Measurements on ZnSe (P63mc) find a volume of 22.39 Å³/atom (diffraction). r2SCAN gives 2H-zinc selenide an average volume per atom of 23 A^3/atom.